First-principles data

ScTaO4 (I-4m2) / PBEsol / volume: 13.1 Å³ per atom
Ti6AlSiC4 (P-6m2, no. 187), neutral aluminum monovacancy (VAl), 48 atoms per supercell, pure elements as reference / PBEsol / formation energy: 3.06 eV
orthorhombic barium chloride, neutral chlorine monovacancy (VCl) (12-fold site), supercell of 24 atoms / r2SCAN / mean outward shift of the defect site's first shell of neighbours: -0.055 Å / largest shift of a host atom: 0.120 Å
TaTiSi2 (Pmc21, no. 26) / r2SCAN+SOC (remark: doubtful) / density of states at the Fermi level: 0.432 states/eV per atom
Ga2TeSe (R3m, no. 160), ultrathin sheet, N = 2 layers / HSE06@PBE (remark: doubtful) / electron affinity: 3.62 eV
Pt3Ni3Al2 (Pmmm), Fe substituting for Al (next to 8 Ni and 4 Pt), under +2.4% of biaxial strain in the (001) plane, 25% Fe / PBE / lattice constant a: 3.729 Å / lattice constant b: 3.930 Å / lattice constant c: 7.369 Å / mean distance from the doped site to its 12 nearest neighbours: 2.626 Å / change in volume per atom: -0.110 %
Ti3CN2 (I4/mmm, no. 139), neutral nitrogen monovacancy (VN), 30 atoms per supercell, pure elements as reference / PBEsol / formation energy: 2.82 eV
HfSnS4 (P3m1, no. 156), arsenic replacing sulfur (AsS) (site 1 of 4), 1 out of 16 / HSEsol (remark: doubtful) / net spin moment of the cell: 0.000 μB / largest spin moment on one atom: 0.000 μB
AlW2Mo3 (Pm, no. 6) / LDA (remark: doubtful: it includes the strain energy of another functional's geometry) / energy of mixing from WMo and AlMo in the P2/m structure: -10.24 meV/atom
orthorhombic lead(II) oxide / PBE+D3(BJ) / volume: 19.5 Å³ per atom [observed: volume 19.22 Å³/atom (diffraction)]
In3Ga2AlAs6 (P3m1, no. 156), tellurium replacing arsenic (TeAs) (site 6 of 6), 1 out of 18 / PET-OMAD-S (machine-learned potential) / substitution energy: 0.14 eV
Al2AsSb (Pmn21, no. 31) / GW (G₀W₀@PBE) / computed band gap: 1.46 eV